First-principles data

With CHGNet 0.3.0 (machine-learned potential), we obtain for orthorhombic SbTaO₄ (Cmmm) an average volume per atom of 14 Å^3/atom. Experiment gives SbTaO4 (Pnna) a volume of 13.37 Å³/atom (diffraction).